Calculated properties

Calculations on Ga4AlAsSb4 (space group R3m) with PET-OMAD-S (machine-learned potential) (remark: without LO-TO splitting) yield a top zone-centre optical mode of 323 cm^-1.
Calculations on Ba2ScO3F (space group P4/nmm) (-0.8% uniaxial strain along [001]) with HSE yield an a-axis lattice constant of 4.142 Å, a unit-cell edge length c of 13.59 Å, a calculated density of 5.508 g/cm^3, a mean NN distance of 2.279 Å, a smallest first-neighbour distance of oxygen of 1.986 Å and a longest O–neighbour distance in the first coordination sphere of 2.091 Å.
With PET-MAD-S 1.6 (machine-learned potential), we obtain for Ga4N2PAs (space group Pmm2) an average volume per atom of 16 Å^3/atom.
Calculations on Hf2ZnN (space group P63/mmc) (P = 6 GPa) with r²SCAN yield a minimum optical phonon frequency ω_min at the Γ point (imaginary modes negative) of 50.55 cm^-1.
With optB86b-vdW, we obtain for K2BaW2O8 (space group R-3m) (remark: doubtful: it includes the strain energy of another functional's geometry) an E_form of -2.6 eV atom⁻¹.
Calculations on Sc2AlF9 (space group P-3m1) with GGA-PBEsol yield a total (electronic + ionic) dielectric constant of 7.
With PET-OMat-S (machine-learned potential), we obtain for Mg2AgInSe4 (space group I-42m) an E_form of -0.8 eV atom⁻¹.
Calculations on BeS (space group P42/mnm) (+3% biaxial strain in the (001) plane) with HSE yield a calculated band gap Eg of 4.4 eV. Experimentally, unstrained BeS (F-43m) has a band gap of 5.5 eV.
Calculations on Na2CaHfTe4 (space group P2/m) with mBJ yield a calculated band gap Eg of 0.8 eV.
With LDA, we obtain for WMo3S8 (space group P-6m2) a CBM effective mass of 0.54 m0.
Calculations on Ag2SnSeTe2 (space group Cmc21) with PET-OMat-S (machine-learned potential) yield an E_form of -0.2 eV atom⁻¹.
Calculations on MgCu2Ga (space group Fm-3m) with GGA-PBEsol yield an E_form of -0.2 eV atom⁻¹.
With r2SCAN+SOC, we obtain for Si4GeSn3 (space group P2) an E_form of 0.1 eV atom⁻¹.
With HSE, we obtain for Y2Cu3Ga (space group Cm) a calculated band gap Eg of 0.0 eV.
With r²SCAN, we obtain for spinel magnesium orthogermanate (+1.5% uniaxial strain parallel to [001]) a strain-induced change in total energy of 1.578 meV atom⁻¹ and a σ (uniaxial, tension positive) of 3.366 GPa.
With r2SCAN+D3(BJ), we obtain for 4H-tin disulfide (biaxial ε∥ = +1%, (0001) plane) a minimum optical phonon frequency ω_min at the Γ point (imaginary modes negative) of 27.11 cm^-1, a mean κ_lat (T = 300 K) of 9.790 W/m·K, a lattice thermal conductivity perpendicular to the c axis at room temperature of 13.68 W/m·K, a lattice thermal conductivity in the c direction at room temperature of 2.016 W/m·K and a κl,avg (300 K, no isotope scattering) of 9.989 W/m·K. As measured, SnS2 (P-3m1) has a thermal conductivity of 3.45 W/(m K) (nanostructure, 16 nm, in the basal plane, 295 K, microfabricated thermoelectric measurement platform).